First-principles data

At the DFT-LDA level, SnHgLi2S2Te2 [C2] (+5.4% shear strain between [010] and [001]) shows a theoretical E_gap of 0.93 eV.
At the HSE06+SOC level, NpI3 [P63/m] (remark: not the ground state) shows a theoretical E_gap of 2.27 eV.
According to rVV10, C7H6N4S3 [P-1] (remark: doubtful: the cell isn't fully relaxed) has a theoretical E_gap of 1.71 eV.
At the HSE level, SnLa3N2 [I4/mmm] (at 3 GPa) shows a theoretical E_gap of 0.00 eV.
At the HSE level, La2PdAs2 [P63/mmc] shows a theoretical E_gap of 0.00 eV.
In experiments on NiSi (Pnma), the band gap is 0 eV (a metal, no gap). At the r²SCAN level, NiSi [P4/mmm] shows a theoretical E_gap of 0.00 eV.
According to GGA-PBEsol, CdAuSb [P63mc] (on the lattice of MgAuSb) has a theoretical E_gap of 0.00 eV.
When unstrained CrAgP2S6 (P2/c) is measured, the optical gap is 1.32 eV (300 K, absorption onset from transmission and reflection). According to r²SCAN+rVV10, CrAgP2S6 [P2/c] (+2.4% uniaxial strain along [001], other dimensions held) (remark: not the ground state) has a theoretical E_gap of 1.29 eV.
At the HISS level, Hf9Pd11 [I4/m] shows a theoretical E_gap of 0.00 eV.
At the DFT-LDA level, VHfBr6 [P-31m] (spins parallel) shows a theoretical E_gap of 0.00 eV.
At the HSE level, HfNbCS [P-3m1] shows a theoretical E_gap of 0.00 eV.
According to MS2, GeC [R3m] has a theoretical E_gap of 2.18 eV.